Calculated properties

Crystal	Space group	Case	Method	Remark	Result	measured
PdSe₂	Pbca	Be on the Pd site, 1 in 8	GGA-PBEsol	-	lattice parameter along the a axis 6.099 Å; b-axis lattice constant 6.099 Å; unit-cell edge length c 6.099 Å; average bond length at the dopant site (6 nearest neighbors) 2.444 Å; volume change per atom -1.985 %	-
NiMo₃B₃	Cmcm	Cr on the Mo site (15-fold site), 1 in 18	r2SCAN+rVV10	-	average DOS within approximately ±0.4 eV of the Fermi level 0.383 states/eV per atom	-
AgPdBaSb₂	Cmme	Ge on the Sb site (4-fold site), 1 in 12	r²SCAN	-	average DOS within approximately ±0.4 eV of the Fermi level 0.365 states/eV per atom	-
Si₆CGe₅	C222	Al on the Si site (next to 1 C), 1 in 12	r²SCAN	-	lattice parameter along the a axis 5.329 Å; b-axis lattice constant 16.09 Å; unit-cell edge length c 5.364 Å; avg. dopant–NN distance 2.049 Å; volume change per atom 0.796 %	-
wolframite-type NiMoO4	P2/c	-	GGA-PBEsol	not the ground state	maximum site-projected spin moment 1.476 μB	NiMoO4 (C2/m): ordered moment 1.45 μB (for Ni, 1.5 K, neutron powder diffraction)
SrV2O6	C2/m	-	MS0	-	calculated lowest direct band-gap energy E_dir 3.013 eV	-
CaSbO₄	P1̄	-	HSE	-	calculated band gap 4.54 eV	-
Ga₃InP₃Sb	Pmm2	neutral Sb on the In site, 32-atom cell, from the pure elements	PET-OMAD-S (machine-learned potential)	-	E_f 1.27 eV	-
As₁₄Au₂Te₁₉	P1	far pair	optB88-vdW	-	calculated energy gap between occupied and unoccupied states 0.000 eV	-
Ni₃PdLaB	P6/mmm	Mn on the Ni site, 1 in 18	GGA-PBEsol	-	substitution energy 0.94 eV	-
Al₄Zn₄Ag₃	P1̄	neutral Zn on the Al site (next to 4 Ag, 3 Al and 5 Zn), 33-atom cell, from the pure elements	r2SCAN+rVV10	-	E_f -0.02 eV	-
ZnHg₃S₂Se₂	Pmm2	neutral vacant Zn site, 32-atom cell	MS0	-	calculated energy gap between occupied and unoccupied states 0.000 eV	-
CdZn₂Mg₃Se₃Te₃	Cm	-	PBEsol+D3	-	harmonic mean of the directional hole effective masses 0.261 m_0; formation energy referenced to the R3m phases of MgCdSeTe and MgZnSeTe -2.135 meV/atom	-
Ga₄Ag₅ (110)	I4/mmm	14.0 Å film	GGA-PBEsol	doubtful	average DOS within approximately ±0.2 eV of the Fermi level 0.301 states/eV per atom	-
Ba4Zn4P2BiSbO2	P1	-	DFT-LDA	doubtful: the gap is so narrow that the bands may be inverted	CBM effective mass 0.21 m_0	-
monoclinic NbAlO₄	-	Zr on the Al site, 1 in 6	r²SCAN	-	lattice parameter along the a axis 12.25 Å; b-axis lattice constant 3.806 Å; unit-cell edge length c 6.579 Å; average bond length at the dopant site (6 nearest neighbors) 2.080 Å; volume change per atom 3.654 %	-
Ni₅PdCo₂ (112̄0)	R3m	5.0 Å film	GGA-PBEsol	-	surface formation energy 2.48 J/m2	-
AgGeSeS₂	C2/m	2D form, 2 layers	rVV10	-	cleavage energy 0.41 J/m2	-
Cu2Sb-type AlMnGe	-	-	PBEsol+DMFT	-	largest paramagnetic-state d-shell local moment at long times 1.797 μB; largest instantaneous d-electron local moment 2.487 μB	-
Al₂GaLa₂Ge (112̄0)	P6̄m2	8.6 Å film	GGA-PBEsol	-	average DOS within approximately ±0.2 eV of the Fermi level 0.814 states/eV per atom	-
Cu₂Pd₃	I4/mmm	-	r²SCAN	-	bulk modulus B_0 176 GPa	-
Zn₅S₂SeTe₂	Cm	neutral vacant Te site (site 2 of 2), 30-atom cell, from the pure elements	HSE	-	E_f 3.01 eV	-
Co₂ZrP₂	Fmmm	-	optPBE-vdW	-	average DOS within approximately ±0.4 eV of the Fermi level 0.557 states/eV per atom; degree of spin polarisation around E_F -8.66 %; maximum site-projected spin moment 0.510 μB	-
AuGaTe2	P1	neutral Au vacancy (site 1 of 2), 32-atom cell, from the pure elements	MACE-MPA-0 (machine-learned potential)	doubtful: it includes the strain energy of another functional's geometry	E_f 0.21 eV	-
beta-InSe	-	Nb on the In site, 1 in 16	DD-PBE0	-	calculated largest spacing between adjacent energy levels near the Fermi level 0.970 eV; calculated energy gap between occupied and unoccupied states 0.970 eV; total magnetization of the cell 2 μB; maximum site-projected spin moment 1.293 μB	InSe (P63/mmc): band gap 1.34 eV (as the energy of the lowest free exciton, at 17 K, by optical absorption, on a single crystal)
GaInAsSb	P4̄m2	-	r²SCAN	-	calculated energy gap between occupied and unoccupied states 0.000 eV	-
ScZr9In2	P4/mmm	Mg substituting for In, 1 in 8	HSE	doubtful: it includes the strain energy of another functional's geometry	substitution energy 1.28 eV	-
Ag₃LiCl₄ (100)	I4̄2m	11.6 Å film	GGA-PBEsol	-	ionization energy 7.24 eV	-
Rh₆LaGe₃As	P6̄m2	Zn on the Ge site, 1 in 9	r2SCAN+SOC	-	average DOS within approximately ±0.4 eV of the Fermi level 0.391 states/eV per atom	-
ZnTi₄GeC₂ (112̄0)	P6̄m2	6.1 Å film	DFT-LDA	doubtful: it includes the strain energy of another functional's geometry	surface formation energy 2.56 J/m2	-
CaLa2Zn	P4/mmm	neutral N interstitial, 32-atom cell	GGA-PBEsol	-	average DOS within approximately ±0.4 eV of the Fermi level 1.113 states/eV per atom	-
NiCrN₂	I4̄2d	-	SevenNet-l3i5 (machine-learned potential)	-	ΔE_f -0.25 eV atom⁻¹	-